Within DFT (PBE), rocksalt GeS is found to have a V/N of 20.1 Å³/atom. In experiments on GeS (Pnma), the volume is 20.54 Å³/atom (diffraction).

MoRu (#123) was studied in PW91, where its V/N equals 14.8 Å³/atom.

Pb3Si (#160) was studied in PET-MAD-S 1.6 (machine-learned potential), where its V/N equals 35.7 Å³/atom.

Within SevenNet-l3i5 (machine-learned potential), ordered CdS0.8Se0.2 (#160) (-1.6% biaxial strain in the (10-10) plane) is found to have a V/N of 26.5 Å³/atom.

O6PbSrTa2 (#123) was studied in DFT (PBEsol), where its V/N equals 13.1 Å³/atom.

CoV2 (#225) was studied in DFT-LDA, where its V/N equals 13.3 Å³/atom.

CuLaNi4 (#187) was studied in CHGNet 0.3.0 (machine-learned potential), where its V/N equals 14.5 Å³/atom.

Within DFT (PBEsol), Pb2SnTiO6 (Fm-3m) (at 6 GPa) is found to have a V/N of 12.4 Å³/atom.